First-principles data

formula & symmetry & method & phonon-corrected volume V at 300 K from the r2SCAN meta-GGA [Å³ per atom] & lab value \\
\hline
La8NiRh5 & No. 82 & r²SCAN, at 300 K with vibrations & 26.14 & - \\
CsMgF3 & Pm-3m & r²SCAN, at 300 K with vibrations & 15.10 & - \\
Fe4CoGa2 & No. 166 & r²SCAN, at 300 K with vibrations & 12.31 & - \\
HfTa3O6 & R-3 & r²SCAN, at 300 K with vibrations & 13.98 & - \\
Zn3BeSi2O8 & No. 146 & r²SCAN, at 300 K with vibrations & 11.41 & - \\
Na5Sr6Mg7 & No. 164 & r²SCAN, at 300 K with vibrations & 36.51 & - \\
FeCoGa & No. 164 & r²SCAN, at 300 K with vibrations & 12.12 & - \\
rhombohedral LaOF & R-3m & r²SCAN, at 300 K with vibrations & 16.16 & volume = 15.96 Å³/atom (diffraction) \\
Nd4Zn12PbSnGe4 & No. 25 & r²SCAN, at 300 K with vibrations & 19.95 & - \\
ZnPtO2 & No. 131 & r²SCAN, at 300 K with vibrations & 12.48 & - \\
Sc6Ni18Ge11 & No. 71 & r²SCAN, at 300 K with vibrations & 13.31 & - \\
Lu5Zr3Co16 & No. 215 & r²SCAN, at 300 K with vibrations & 14.48 & - \\
Tb4MgGa6Al6 & No. 229 & r²SCAN, at 300 K with vibrations & 19.61 & - \\
Ta3Al3C & No. 227 & r²SCAN, at 300 K with vibrations & 14.56 & - \\
TbMgB5O10 & No. 14 & r²SCAN, at 300 K with vibrations & 9.00 & - \\
PaCoC2 & No. 129 & r²SCAN, at 300 K with vibrations & 11.52 & - \\
K2NaFeF6 & Fm-3m & r²SCAN, at 300 K with vibrations & 14.66 & - \\
MgNiZn & Cmcm & r²SCAN, at 300 K with vibrations & 14.02 & - \\
YReCo & Imma & r²SCAN, at 300 K with vibrations & 17.42 & - \\
LaAgO2 & No. 166 & r²SCAN, at 300 K with vibrations & 19.54 & - \\
Mg2Ni4SnSb & No. 123 & r²SCAN, at 300 K with vibrations & 14.50 & - \\
NiSeS & F-43m & r²SCAN+rVV10, at 300 K with vibrations & 18.37 & - \\
TaCu3 & No. 129 & r²SCAN, at 300 K with vibrations & 13.35 & - \\
Pt2HfO6 & No. 136 & r²SCAN, at 300 K with vibrations & 11.57 & - \\